DFT results

DFT-PBEsol predicts that SiO₂(100) surface (space group P2₁, #4) (13.1 Å slab) has a computed band gap Eg of 1.49 eV. In the lab, bulk SiO2 (amorphous, fused silica) shows a band gap of 9.0 eV (298 K).
DFT-PBE predicts that the (11-20) surface of SiC (space group R-3m) (4.6 Å film) has a computed band gap Eg of 0.00 eV. Experimentally, bulk SiC (phase not stated) has a band gap of 2.86 eV (indirect).
HSE06@PBE gives alpha-GeTe a computed band gap Eg of 0.61 eV. Measurements on it find a band gap of 0.6 eV (distorted rock salt).
PBE+D3(BJ) gives a two-dimensional structure of In₂SeS (space group R3m, #160) (thickness of 4 layers) a computed band gap Eg of 0.74 eV.
HSE06@PBE predicts that Li2BiNbO6 (space group R-3) has a computed band gap Eg of 3.19 eV.
LAK predicts that Au₅As (space group R32, #155) has a computed band gap Eg of 0.00 eV.
PBE+D3 predicts that Na₂BaMgP₂O₈ (space group P-3, #147) has a computed band gap Eg of 5.08 eV.
HSE06@PBE predicts that a two-dimensional structure of NbS₂Cl₂ (space group C2/m, #12) (thickness of 2 layers) has a computed band gap Eg of 2.38 eV. In the lab, bulk NbS2Cl2 (C2/m) shows a band gap of 1.89 eV (single crystal, 298 K, indirect, optical absorption).
DFT-HSE06 predicts that Al₃InN₄ (space group Cmmm, #65) has a computed band gap Eg of 4.19 eV.
HSE06@PBE predicts that Si2GeO6 (space group C2) has a computed band gap Eg of 6.79 eV.
HSE06@PBE predicts that RbBSe3 (space group P21/c) has a computed band gap Eg of 2.52 eV.
PBE+D3(BJ) gives ReW₃S₄Se₄ (space group R3m, #160) a computed band gap Eg of 0.00 eV.
DFT-r2SCAN predicts that a (11-20) film of CsKBr2 (about 7 Å thick) has a computed band gap Eg of 4.60 eV.
DFT-r2SCAN gives half-Heusler YNiBi(110) surface (11.3 Å slab) a computed band gap Eg of 0.00 eV.
DFT-PBEsol gives a (100) surface slab of ZrTiSi₂ (film thickness ~7 Å, plane indexed on the ordered lattice, W replacing the outermost Ti atoms) a computed band gap Eg of 0.00 eV.
DFT-PBE gives In₂CS(11-20) surface (space group R3m, #160) (5.8 Å slab) a computed band gap Eg of 0.40 eV.